Experiment gives Al2O3 (C2/m) at ambient pressure a volume of 9.37 Å³/atom (diffraction).
Q: What does r²SCAN give for θ-Al2O3 (C2/m) (at 3 GPa)?
A: The V/N is 9 A^3/atom.

Q: What does SevenNet-l3i5 (machine-learned potential) give for MgNiP (P63/mmc, #194)?
A: The bulk elastic modulus is 94 GPa.

Task: estimate the MACE-MPA-0 (machine-learned potential) result for Ag3CuAl4 (P4/mmm, #123).
Answer: isotropic shear modulus μ (Hill approximation) 18.20 GPa, polycrystalline Young's modulus (Hill) 51.06 GPa, elastic tensor component C11 123.9 GPa, elastic tensor component C12 70.88 GPa, elastic tensor component C13 74.59 GPa and elastic tensor component C33 100.9 GPa

Task: estimate the r2SCAN+D3(BJ) result for I2Br (C2, #5) ([010] axis strained uniaxially by +2%).
Answer: lowest zone-centre optic mode frequency (negative when imaginary) 28.22 1/cm

Q: What does HSE06 give for RuSn (Pm-3m, #221)?
A: The V/N is 16 A^3/atom.

Task: estimate the r²SCAN result for Te2SeSO8 (Cm, #8) (+3% (010) biaxial strain, out-of-plane dimension fixed) (remark: without LO-TO splitting).
Answer: maximum zone-center phonon frequency (no LO-TO splitting) 961 1/cm

Q: What does PET-MAD-S 1.6 (machine-learned potential) give for In5GaAs3PSb2 (P1, #1) (+2.4% (010) biaxial strain, out-of-plane dimension fixed)?
A: The lowest zone-centre optic mode frequency (negative when imaginary) is 49.91 1/cm.

Task: estimate the HSE06 result for In4NSb3 (P3m1).
Answer: V/N 30 A^3/atom

Q: What does PBEsol give for Hf2V2CN3 (Cmmm, #65)?
A: The bulk elastic modulus is 273 GPa.

Q: What does PBEsol give for BaIn2 (Imma, #74)?
A: The cell length a is 5.212 Å, the b lattice parameter is 8.465 Å, the cell parameter along the c axis is 8.476 Å, the density is 6.518 g/cm³ and the mean nearest-neighbour distance is 3.147 Å.

Task: estimate the HSE06 result for LaLuAg2Cu2Zn6 (Imm2, #44) ((010)-plane biaxial strain: +1.6%).
Answer: average DOS within approximately ±0.4 eV of the Fermi level 0.417 states/eV per atom, strain energy per atom 3.745 meV/atom and mean in-plane stress σ_∥ (positive = tensile) 1.975 GPa

Task: estimate the PBEsol+SOC result for NbSb4 (C2/c, #15).
Answer: average DOS within approximately ±0.2 eV of the Fermi level 0.495 states/eV per atom

Task: estimate the BEEF-vdW result for ordered SnS1.25Te0.75 (P3m1, #156) (remark: doubtful: it relaxed to a cell whose proportions differ from the given one's by over 8%).
Answer: formation energy per atom -0.2 eV atom⁻¹

Task: estimate the N12 result for ordered Ta0.5Nb0.5Bi (Pmm2, #25) ((010)-plane biaxial strain: +2%).
Answer: V/N 23 A^3/atom

Task: estimate the HSE06 result for NiAl (Pmmn, #59).
Answer: average DOS within approximately ±0.2 eV of the Fermi level 0.322 states/eV per atom and average electron speed at the Fermi level 7.653 10⁵ m/s

Task: estimate the PBEsol+D3(BJ) result for ordered Mg0.25Cd0.25Hg0.5Te (Pm, #6) (remark: without LO-TO splitting).
Answer: maximum zone-center phonon frequency (no LO-TO splitting) 276 1/cm

Task: estimate the r²SCAN result for NaLi2LaBi2 (P-3m1, #164) (lattice fixed to that of NaLi2LaSb2).
Answer: mean nearest-neighbour distance 2.935 Å and mean bond length between the Bi site and its 10 nearest neighbours 3.152 Å

Task: estimate the HSE06 result for Pb7S3Se4 (R3m, #160).
Answer: calculated energy gap 0.8 eV

Task: estimate the SG4 result for BaSnF4 (Amm2).
Answer: V/N 19 A^3/atom

Q: What does HSE06 give for Cs2RbMg3H9 (R-3m, #166)?
A: The calculated energy gap is 3.8 eV.

Task: estimate the PET-OMat-S (machine-learned potential) result for Pd4Ag3 (I4/mmm, #139).
Answer: V/N 16 A^3/atom

Task: estimate the r²SCAN result for MgHg4S4Se (R3m) (-0.8% biaxial strain in the (0001) plane).
Answer: cell length a 4.170 Å, cell parameter along the c axis 51.47 Å, density 6.646 g/cm³, mean nearest-neighbour distance 2.536 Å, shortest Mg–neighbor distance in the first coordination shell 2.447 Å and longest Mg bond length in the first coordination shell 2.549 Å

Experiment gives unstrained ZnSnAs2 (I-42d) a volume of 25.04 Å³/atom (diffraction).
Task: estimate the LDA result for chalcopyrite ZnSnAs2 ((001)-plane biaxial strain: +1%).
Answer: V/N 25 A^3/atom

Q: What does PBEsol give for Nb2MoSi6 (C222, #21)?
A: The V/N is 14 A^3/atom.